Volume: theory against experiment

C10H12N2O7 (P1): calculated: r2SCAN+rVV10 8.74 Å³/atom | expt.: 9.33 Å³/atom (298 K, diffraction)
Zr(BH4)4 (P-43m): calculated: r2SCAN+rVV10 9.13 Å³/atom | expt.: 9.48 Å³/atom (100 K, diffraction)
PdH6C4O4 (P21/m): calculated: r2SCAN+rVV10 10.82 Å³/atom | expt.: 11.56 Å³/atom (293 K, diffraction)
ErRhIn (P-62m): calculated: DFT-LDA 19.45 Å³/atom; r2SCAN meta-GGA 20.59 Å³/atom; DFT (PBE) 21.07 Å³/atom | expt.: 20.59 Å³/atom (diffraction)
C18H14N4 (P-1): calculated: r2SCAN+rVV10 9.5 Å³/atom | expt.: 9.94 Å³/atom (100 K, diffraction)
DyZn5 (P6/mmm): calculated: r2SCAN+rVV10 16.22 Å³/atom; r2SCAN meta-GGA 16.45 Å³/atom | expt.: 17.75 Å³/atom (diffraction)
C2H3KN8O2 (P-1): calculated: r2SCAN+rVV10 10.6 Å³/atom | expt.: 11.16 Å³/atom (293 K, diffraction)
CrC6O6 (Pnma): calculated: r2SCAN meta-GGA 15.49 Å³/atom; DFT-LDA 13.53 Å³/atom; DFT (PBEsol) 18.34 Å³/atom; HSE06 hybrid DFT 19.03 Å³/atom; vdW-DF3-opt2 14.61 Å³/atom | expt.: 15.90 Å³/atom (diffraction); 14.88 Å³/atom (11 K, diffraction)
Pt3In7 (Im-3m): calculated: DFT (PBEsol) 21.08 Å³/atom; DFT (PBE) 22.18 Å³/atom; MACE-MPA-0 (machine-learned potential) 22.05 Å³/atom; DFT-LDA 20.6 Å³/atom; r2SCAN meta-GGA 21.48 Å³/atom | expt.: 20.95 Å³/atom (293 K, diffraction)
C8H20F6N4O6PRh2 (P-1): calculated: r2SCAN+rVV10 9.42 Å³/atom | expt.: 9.82 Å³/atom (118 K, diffraction)
NaCl-type HoBi: calculated: r2SCAN meta-GGA 30.88 Å³/atom; DFT (PBEsol) 30.96 Å³/atom; rev-vdW-DF2+U 31.85 Å³/atom; DFT (PBE) 31.29 Å³/atom; r2SCAN+rVV10 30.48 Å³/atom | expt.: 30.20 Å³/atom (diffraction)
KCd3Cl7·4H2O (P21/m): calculated: r2SCAN+rVV10 15.85 Å³/atom | expt.: 16.45 Å³/atom (diffraction)
Ba7Ir12B12 (R-3m): calculated: r2SCAN meta-GGA 18.36 Å³/atom | expt.: 18.03 Å³/atom (diffraction)
Cu(NH3)2Br (C2/c): calculated: r2SCAN+rVV10 10.86 Å³/atom | expt.: 11.30 Å³/atom (100 K, diffraction)
K2Mn(SO4)F3 (Pbcn): calculated: r2SCAN+U 14.99 Å³/atom | expt.: 15.02 Å³/atom (diffraction)
Rb2ThMo3O12 (C2/c): calculated: r2SCAN meta-GGA 16.53 Å³/atom; r2SCANh 16.44 Å³/atom | expt.: 16.41 Å³/atom (293 K, diffraction)